| compound | space group | system | expt. | method | remark | result |
|---|---|---|---|---|---|---|
| rock salt NbC | - | +3.6% shear deformation between [110] and [001] | - | rev-vdW-DF2 | - | electronic density of states near the Fermi level (within about 0.2 eV) 0.372 states/eV per atom; mean carrier speed at the Fermi energy 7.883 10⁵ m/s; strain energy 7.372 meV atom⁻¹; τ 5.926 GPa |
| NbS | Cmcm | - | - | hybrid DFT (HSE06) | - | electronic density of states near the Fermi level (within about 0.4 eV) 0.511 states/eV per atom |
| HgGeS | P3m1 | biaxially strained by -1.2% in the (0001) plane | - | DFT (LDA) | doubtful: it relaxed to a cell whose proportions differ from the given one's by over 8% | volume per atom 22.0 Å³ per atom |
| MgMn₂P₂ | P3̄m1 | - | - | hybrid DFT (HSE06) | - | electronic density of states near the Fermi level (within about 0.2 eV) 0.043 states/eV per atom; spin polarization near the Fermi level 5.24 %; largest atomic spin magnetic moment 4.494 μB |
| Sn₄Ge₂Si₃C₃ | Cm | - | - | DFT (LDA) | doubtful: it includes the strain energy of another functional's geometry | formation enthalpy 0.68 eV/atom |
| Li₂AgBiF₆ | R3 | - | - | DFT-PBEsol | - | εs 11.9 |
| ZrPt₂S₂Te₄ | P3m1 | biaxially strained by +2.25% in the (0001) plane | - | r²SCAN+rVV10 | - | lowest optical phonon frequency at Γ (imaginary shown as negative) 25.18 cm⁻¹ |
| Li₂H₄O₂BrI | Pmm2 | - | - | DFT-PBEsol | - | volume per atom 13.6 Å³ per atom |
| Ba₃SrSi₈ | R32 | - | - | PET-OMAD-S (machine-learned potential) | - | volume per atom 24.3 Å³ per atom |
| HfZrTiTe6 | P312 | - | - | r²SCAN+D3(BJ) | - | ρ 6.769 g/cm^3; nearest-neighbor distance averaged over all atoms 2.817 Å; a-axis lattice constant 6.783 Å; c 6.668 Å; average bond length from Te to its 3 closest atoms 2.850 Å |
| In₄Co₄BiSb₃ | P4̄3m | ε_[110] = -1%, uniaxial | - | DFT (r2SCAN) | - | ρ 8.907 g/cm^3; nearest-neighbor distance averaged over all atoms 2.650 Å; minimum first-shell coordination distance d_min of Bi 2.736 Å; longest Bi bond length in the first coordination shell 3.114 Å; average transverse strain 0.344 % |
| RbBrCl₂ | R3̄m | - | - | vdW-DF-cx | - | conduction-band effective mass 1.16 m₀ |
| SrAu₂In₅ | C2/m | - | - | HSE03 | - | volume per atom 25.1 Å³ per atom |
| MoAs | P6̄m2 | - | - | SCAN+rVV10 | - | volume per atom 15.8 Å³ per atom |
| cubic perovskite KTaO₃ | - | biaxially strained by +0.75% in the (110) plane | unstrained KTaO3 (Pm-3m): highest zone-centre phonon 543 cm⁻¹ (powder, 300 K, infrared reflectivity) | DFT-PBEsol | without LO-TO splitting | highest phonon wavenumber at q = 0 (without LO–TO splitting) 530 cm⁻¹ |
| TiTa2W3 | P-3m1 | - | - | EAM (force field) | without LO-TO splitting | highest phonon wavenumber at q = 0 (without LO–TO splitting) 266 cm⁻¹ |
| Cs₂SnCl₂I₂ | I4/mmm | biaxially strained by +1.6% in the (100) plane | - | HISS+SOC | without LO-TO splitting | highest phonon wavenumber at q = 0 (without LO–TO splitting) 112 cm⁻¹ |
| CrPb3SeTe3 | R3m | - | - | DFT (r2SCAN) | - | electronic density of states near the Fermi level (within about 0.2 eV) 0.435 states/eV per atom; spin polarization near the Fermi level 99.97 %; largest atomic spin magnetic moment 3.995 μB |
| NaKZnS₂ | P3m1 | - | - | DFT-PBEsol | doubtful: the gap is so narrow that the bands may be inverted | harmonic mean of the directional hole effective masses 2.003 m₀ |
| alpha-BeO | - | - | volume 6.90 Å³/atom (diffraction) | mBEEF | - | volume per atom 6.9 Å³ per atom |
| ZrAgSn | I4mm | on the lattice of ZrAgAl | - | DFT (r2SCAN) | - | electronic density of states near the Fermi level (within about 0.2 eV) 0.492 states/eV per atom; mean carrier speed at the Fermi energy 5.164 10⁵ m/s; isotropically averaged Drude plasma energy 4.776 eV; Drude ħω_p (ab-plane component) 5.310 eV; unscreened plasma frequency along c 3.471 eV; direction-averaged resistivity scaling figure of merit (ρ0λ) 12.83 10⁻¹⁶ Ω m² |
| Sr₂PbO₄ | Cmce | - | Sr2PbO4 (Pbam): volume 15.47 Å³/atom (diffraction) | SevenNet-0 (machine-learned potential) | - | volume per atom 16.7 Å³ per atom |
| MgO₂ | Pnnm | - | - | CAM-B3LYP | - | highest Γ-point phonon frequency of the simulation cell 1006 cm⁻¹ |
| Hf₂SSeTe₂ | Imm2 | - | - | DFT (r2SCAN) | - | formation enthalpy -1.11 eV/atom |
| SrIr₃Ga₂ | P6/mmm | - | - | rev-vdW-DF2 | doubtful | electronic density of states near the Fermi level (within about 0.2 eV) 0.530 states/eV per atom |
| Sr₂CdSi | Amm2 | - | - | DFT-PBEsol | - | lowest optical phonon frequency at Γ (imaginary shown as negative) 80.98 cm⁻¹ |
| Ca₂LaTaO₆ | C2/m | - | - | hybrid DFT (HSE06) | - | ρ 5.765 g/cm^3; nearest-neighbor distance averaged over all atoms 2.100 Å; a-axis lattice constant 9.962 Å; b 5.908 Å; c 5.792 Å; conventional-cell β 123.1 ° |
| AgInCl₄ | I4̄ | at p = 6 GPa | - | DFT (r2SCAN) | - | εs 6.3 |
| Li₂BiSbSe₄ | P2/m | - | - | r²SCAN+D3(BJ) | - | computed direct gap Eg,dir 1.088 eV |
| Ba₂H₃I | P3̄m1 | - | - | DFT (r2SCAN) | without LO-TO splitting | highest phonon wavenumber at q = 0 (without LO–TO splitting) 867 cm⁻¹ |
| Ni₂CoGa | F4̄3m | - | - | DFT-PBEsol | doubtful: the cell is unstable against strain in DFT | elastic stiffness c11 171.1 GPa; elastic stiffness c12 211.5 GPa; elastic stiffness c44 148.6 GPa |
| HgZn₄Te₃S₂ | P1 | - | - | PET-OMAD-S (machine-learned potential) | - | volume per atom 25.2 Å³ per atom |